[MS0] trigonal Pb6Se5Te [P-3m1], (10-10) surface, 7.5 Å film: VBM depth below vacuum = 5.14 eV
[MACE-MPA-0 (machine-learned potential)] rhombohedral Sr3Pt [R-3c]: mean atomic volume = 43.1 Å3/atom
[DD-r²SCANH] β-V2O5, Se_V defect (4-fold site), 1 in 8 (remark: doubtful): theoretical largest gap near E_F = 1.602 eV [lab value: undoped V2O5 (orthorhombic Pmmn): optical gap = 2.11 eV (powder, 300 K, UV-vis diffuse reflectance)]
[r²SCAN] rhombohedral Li2NiO6I [R3], neutral V_Li defect (6-fold site), 40-atom cell: average nearest-neighbor outward relaxation at the defect site = 0.069 Å, largest displacement magnitude among host-lattice atoms = 0.100 Å
[HSE06] monoclinic Tl2PbHfSe4 [C2/c], neutral V_Hf defect, 32-atom cell: theoretical largest gap near E_F = 0.449 eV, theoretical HOMO-LUMO energy gap ΔE_HL = 0.000 eV
[HISS] Ti5Ru3, (110) film, about 9 Å thick, with Fe for the outermost Ru: theoretical bandgap = 0.00 eV
[HSE06] orthorhombic SrSnO3 [C2221], N_O defect (site 1 of 4), 1 in 24 (remark: doubtful: it includes the strain energy of another functional's geometry): ΔE_sub = 5.32 eV
[GGA-PBEsol] Sc2NbB6 [P6/mmm], neutral B vacancy, 27-atom cell, from the pure elements: defect formation enthalpy ΔH_f = 3.83 eV